DFT results

TiFe2Si (Fm-3m) by PET-OMat-S (machine-learned potential) -> polycrystalline P-wave velocity 7.925 km s⁻¹, polycrystalline transverse sound velocity 4.649 km s⁻¹, θD^el 680.1 K
WReS2Te2 (Cm) by rVV10 -> electronic density of states near the Fermi level (within about 0.4 eV) 0.240 states/eV per atom
Ti2NbRuN4 (P-6m2) by DFT-r2SCAN -> E_f -0.98 eV/atom
β-W-type Nb3In, biaxial ε∥ = -2%, (001) plane by SCAN -> theoretical energy gap 0.00 eV; vs experimental value: unstrained Nb3In (Pm-3n): band gap = 0 eV (a metal, no gap)
Au2Mo2O7 (P-1) by DFT-HSE06 -> theoretical energy gap 1.85 eV
ScTiTaO6 (P-31c) by DFT-PBEsol -> electron effective mass m* 1.68 m_0
Mg2Co2Ge (P4/mbm) by DFT-HSE06 (remark: doubtful) -> E_f -0.04 eV/atom
Ba2Au6SiGe (P4mm) by mBEEF -> electronic density of states near the Fermi level (within about 0.2 eV) 0.466 states/eV per atom
SrZnSi2O6 (R-3) by DFT-HSE06 -> E_f -2.56 eV/atom
Pb5ZnSTe5 (P3m1) by PBE0 -> V/N 41.1 Å^3/atom
Nb3HfO8 (Pmmm) by DFT (LDA) -> electronic density of states near the Fermi level (within about 0.4 eV) 0.466 states/eV per atom
FeRh2Se4 (P-1) by DFT-PBEsol -> E_f -0.36 eV/atom
Al7N2P2Sb3 (R3m) by PET-OMat-S (machine-learned potential) -> lowest zone-center optical phonon frequency (negative if imaginary) 20.99 1/cm
C14H8N2 (P21), P = 3 GPa by rVV10 (remark: doubtful: this method may have relaxed the cell to another structure than the given one) -> electron effective mass m* 2.08 m_0
La6Co2Pd (P-31m), P-31m ordering, 33% unlike pairs by MACE-MPA-0 (machine-learned potential) -> V/N 32.7 Å^3/atom
BTe3O3F15 (P63/m) by PBEsol+D3(BJ) -> electron effective mass m* 1.69 m_0